Calculated properties

compound  symmetry  system  method  remark  volume [Å^3/atom]  expt.
SiH$_3$Cl (monochlorosilane)  Cmc2$_1$  4 GPa  r2SCAN+D3(BJ)  -  12.4  -
zinc-blende ZnS  F$\bar{4}$3m  under uniaxial strain of -2% in the [001] direction  r2SCAN+D4  -  19.3  unstrained ZnS (F-43m): volume 20.51 Å³/atom (diffraction)
La$_4$Sb$_3$As  Pm$\bar{3}$m  -  PBEsol  -  32.3  -
Ni$_2$CuAl  P4/mmm  -  EAM (force field)  doubtful: it relaxed to a cell whose proportions differ from the given one's by over 8%  12.5  -
Cd$_2$YBiO$_6$  R3  -  r2SCAN  -  13.9  -
Sc2Se3  P-3m1  -  r2SCAN+D3(BJ)  -  24.4  -
V2ReCuAs2  Imma  -  HSEsol  -  13.8  -
LiMn$_3$S$_4$F$_2$  P$\bar{3}$m1  under uniaxial strain of +1% in the [11$\bar{2}$0] direction  r2SCAN+rVV10  -  15.9  -
GaBP$_2$  P$\bar{4}$m2  under uniaxial strain of -0.5% in the [001] direction  optPBE-vdW  -  16.1  -
CrSe (chromium(II) selenide)  P6$_3$/mmc  -  MACE-MPA-0 (machine-learned potential)  -  19.1  volume 17.97 Å³/atom (diffraction)
PbGe  P3m1  -  BLYP  -  34.6  -
TiO (titanium monoxide)  P$\bar{6}$m2  -  CHGNet 0.3.0 (machine-learned potential)  -  9.7  TiO (Fm-3m): volume 9.11 Å³/atom (diffraction)